GLLB-SC run on Pt2S3Se, 2D sheet finished: theoretical largest Eg near the Fermi energy = 2.390 eV, theoretical energy gap between occupied and unoccupied states = 2.390 eV
vdW-DF-C09 run on Ba2LaAg5S6 (No. 12) finished: theoretical largest Eg near the Fermi energy = 1.295 eV, theoretical energy gap between occupied and unoccupied states = 1.295 eV
DD-PBE0 run on GaAl5PAs5 (No. 25) finished: theoretical largest Eg near the Fermi energy = 1.963 eV, theoretical energy gap between occupied and unoccupied states = 1.963 eV
r2SCAN-L run on RbTl3I4 (Cmmm), neutral Tl-on-Rb antisite, 32-atom cell finished: theoretical largest Eg near the Fermi energy = 2.490 eV, theoretical energy gap between occupied and unoccupied states = 2.490 eV
HSE run on MgB4 (No. 62) finished: theoretical largest Eg near the Fermi energy = 0.705 eV, theoretical energy gap between occupied and unoccupied states = 0.705 eV
r²SCAN run on AuCoF6, 2D sheet finished: theoretical largest Eg near the Fermi energy = 1.432 eV, theoretical energy gap between occupied and unoccupied states = 1.432 eV
HSE run on MgCd2Zn3S6 (P3m1), neutral Mg-on-Zn antisite (site 2 of 3), 48-atom cell finished: theoretical largest Eg near the Fermi energy = 2.606 eV, theoretical energy gap between occupied and unoccupied states = 2.606 eV
HSE run on SrLaAgS2Te (No. 63), Bi at the Te position, 25% Bi substitution (remark: doubtful: a missing or small moment may come from starting with too little spin, or none) finished: theoretical largest Eg near the Fermi energy = 0.735 eV, net magnetic moment of the simulation cell (spin only) = 0.000 μ_B, largest local magnetic moment (spin contribution) = 0.000 μ_B
r²SCAN run on Cu2ZnSnS4 (Pmn21), P substituting for S (site 3 of 3), 1 in 16 finished: theoretical largest Eg near the Fermi energy = 0.472 eV, theoretical energy gap between occupied and unoccupied states = 0.000 eV
GGA-PBEsol run on spinel Mg2SiO4, Lu at the Mg position, 1 out of 8 finished: theoretical largest Eg near the Fermi energy = 3.616 eV, theoretical energy gap between occupied and unoccupied states = 0.000 eV; vs expt.: undoped Mg2SiO4 (forsterite, Pnma): band gap = 8.7 eV (300 K, normal-incidence specular reflectance)
r2SCANh run on LiCaMgSiN3 (C2/m) finished: theoretical largest Eg near the Fermi energy = 4.204 eV, theoretical energy gap between occupied and unoccupied states = 4.204 eV; vs expt.: LiCaMgSiN3 (C2/m): band gap = 4.6 eV (powder, doped, UV/vis reflectance edge)
DD-r2SCANH run on ZrGeO4 (No. 15), Sn at the Zr position, 1 out of 4 finished: theoretical largest Eg near the Fermi energy = 5.430 eV, theoretical energy gap between occupied and unoccupied states = 5.430 eV
HSE run on BaH2I2O7 (C2/c), Br substituting for O (site 4 of 4), 1 in 14 (remark: doubtful: a missing or small moment may come from starting with too little spin, or none) finished: theoretical largest Eg near the Fermi energy = 2.373 eV, theoretical energy gap between occupied and unoccupied states = 0.000 eV, net magnetic moment of the simulation cell (spin only) = 0.000 μ_B, largest local magnetic moment (spin contribution) = 0.000 μ_B
r²SCAN run on Y3Sc4InN8 (No. 115), O at the N position (site 2 of 4), 1 out of 16 finished: theoretical largest Eg near the Fermi energy = 0.791 eV, theoretical energy gap between occupied and unoccupied states = 0.000 eV
HSE run on In2PAs (No. 9), neutral missing P atom (site 2 of 2), 32-atom supercell (remark: doubtful) finished: theoretical largest Eg near the Fermi energy = 0.614 eV
r2SCAN+D4 run on CuAlSSe (No. 24) finished: theoretical largest Eg near the Fermi energy = 1.821 eV, theoretical energy gap between occupied and unoccupied states = 1.821 eV
HSE run on B3 MgTe finished: theoretical largest Eg near the Fermi energy = 3.272 eV, theoretical energy gap between occupied and unoccupied states = 3.272 eV; vs expt.: band gap = 3.5 eV (quoted in the Experimental column of Table 1)
HSE06+D3(BJ) run on SrH2S2 (No. 164), neutral missing S atom, 45-atom supercell finished: theoretical largest Eg near the Fermi energy = 4.607 eV, theoretical energy gap between occupied and unoccupied states = 4.607 eV
r2SCAN+D3(BJ) run on Hf3ZrS6Se2 (No. 156), neutral missing S atom (site 5 of 6), 36-atom supercell (remark: doubtful) finished: theoretical largest Eg near the Fermi energy = 0.502 eV
LDA run on MoBiF6 (No. 148), neutral Bi antisite on the Mo site, 32-atom supercell finished: theoretical largest Eg near the Fermi energy = 1.157 eV, theoretical energy gap between occupied and unoccupied states = 1.157 eV
r²SCAN run on CsSrSbBr6 (No. 149), neutral missing Br atom, 27-atom supercell finished: theoretical largest Eg near the Fermi energy = 1.372 eV, theoretical energy gap between occupied and unoccupied states = 1.372 eV
GGA-PBEsol run on Pb7S5SeTe (No. 8), neutral Cu in an interstitial position, 42-atom supercell (remark: doubtful: it relaxed to a cell whose proportions differ from the given one's by over 8%) finished: theoretical largest Eg near the Fermi energy = 0.263 eV, theoretical energy gap between occupied and unoccupied states = 0.000 eV
HSE run on Ba2BiTaO6 (No. 148), Lu at the Ta position, 1 out of 4 finished: theoretical largest Eg near the Fermi energy = 2.673 eV, theoretical energy gap between occupied and unoccupied states = 0.000 eV; vs expt.: Ba2BiTaO6 (R-3): band gap = 3.2 eV (film, 40 nm, optical absorption)
HSEsol run on InGaAl2P4 (Amm2), neutral Al vacancy, 32-atom cell finished: theoretical largest Eg near the Fermi energy = 0.551 eV, theoretical energy gap between occupied and unoccupied states = 0.551 eV, net magnetic moment of the simulation cell (spin only) = 1 μ_B, largest local magnetic moment (spin contribution) = 0.234 μ_B